DFT-PBEsol gives β-Ge3N4 (P63/m) (started as P63) an average volume per atom of 12.4 Å³ per atom.

As measured, HfO2 (monoclinic, P21/c) has a band gap of 5.7 eV. HSE06@PBE gives hafnium oxide (Pca21) a calculated bandgap energy of 6.30 eV.

MACE-MPA-0+D3(BJ) (machine-learned potential) gives CdInAlO4 (R3m) an average volume per atom of 12.4 Å³ per atom.

DFT (LDA) gives Au2AgSn (P-6m2) (+2% (0001) biaxial strain, out-of-plane dimension fixed) an average DOS within approximately ±0.2 eV of the Fermi level of 0.512 states/eV per atom, a total energy per atom referenced to zero strain of 10.26 meV per atom and a mean in-plane stress σ∥ (positive = tensile) of 3.672 GPa.

MACE-MPA-0+D3(BJ) (machine-learned potential) predicts that lithium manganese(III) oxide (P-1) (-1.5% isotropic strain within the (001) plane) has a total energy per atom referenced to zero strain of 4.880 meV per atom and a mean in-plane stress σ∥ (positive = tensile) of -5.550 GPa.

rev-vdW-DF2 gives Ni3Cu3Sn2 (Pm) (+1% uniaxial deformation along [100]) an average DOS within approximately ±0.2 eV of the Fermi level of 0.501 states/eV per atom.

In experiments on unstrained GaAs (cubic, F-43m), the electronic permittivity is 10.9. DFT-PBEsol predicts that gallium arsenide (P63mc) (in the GaP lattice) (remark: doubtful) has a mean electronic dielectric constant ε∞ of 11.54.

PET-OMat-S (machine-learned potential) predicts that Ru2GeSi (P4/mmm) has an average volume per atom of 13.3 Å³ per atom.

PET-OMAD-S (machine-learned potential) gives δ-molybdenum mononitride (P63mc) (+3.6% uniaxial deformation along [0001]) a total energy per atom referenced to zero strain of 19.38 meV per atom and a uniaxial normal stress (compression negative) of 17.46 GPa.

PET-OMAD-S (machine-learned potential) predicts that hcp silver (P63/mmc) (uniaxial ε_[0001] = +1%, ε⊥ = 0) (remark: without LO-TO splitting) has a highest optical phonon frequency at Γ of 166 cm-1.

DFT-PBE gives cubic lanthanum dihydride (uniaxial ε_[001] = +1.5%, ε⊥ = 0) an average DOS within approximately ±0.2 eV of the Fermi level of 0.319 states/eV per atom, an average vF of 5.122 10⁵ m/s, a total energy per atom referenced to zero strain of 0.888 meV per atom and a uniaxial normal stress (compression negative) of 1.274 GPa.

Measurements on unstrained RbSn2P3O12 (R-3) find a volume of 13.39 Å³/atom (293 K, diffraction). DFT-PBEsol gives NASICON-type RbSn2P3O12 (+0.8% uniaxial deformation along [0001]) an average volume per atom of 13.5 Å³ per atom.